{"compound": "monoclinic PdGaS3", "space_group": "P2/m", "method": "r²SCAN+rVV10", "calculated band gap [eV]": 0.39}
{"compound": "trigonal ZnSiO2", "space_group": "P-3", "method": "r2SCAN", "calculated band gap [eV]": 0.00}
{"compound": "monoclinic Ru2InSb5", "space_group": "P21", "method": "r²SCAN+rVV10", "calculated band gap [eV]": 0.00}
{"compound": "monoclinic Pb2TiTcO6", "space_group": "C2/m", "method": "r2SCAN", "calculated band gap [eV]": 0.59}
{"compound": "monoclinic Cu2HfO4", "space_group": "P21/c", "method": "r2SCAN", "calculated band gap [eV]": 1.05}
{"compound": "KNaSiF6", "space_group": "Pna21", "method": "r2SCAN", "calculated band gap [eV]": 8.11}
{"compound": "Pb3O2", "space_group": "Cmme", "method": "r²SCAN+rVV10", "calculated band gap [eV]": 0.00}
{"compound": "Zn2V2O7", "space_group": "P-1", "method": "HSE06", "calculated band gap [eV]": 4.13}
{"compound": "rhombohedral HgSn8", "space_group": "R-3m", "method": "r²SCAN+rVV10", "calculated band gap [eV]": 0.00}
{"compound": "trigonal Mg5As2Te2", "space_group": "P-3m1", "method": "HSE06", "calculated band gap [eV]": 1.62}
{"compound": "orthorhombic TbTiVN4", "space_group": "Pna21", "method": "r2SCAN", "remark": "4f levels left out", "calculated band gap [eV]": 1.87}
{"compound": "monoclinic HfO2", "space_group": "P21/c", "method": "HSE06", "calculated band gap [eV]": 5.69, "experiment": "band gap = 5.9 eV"}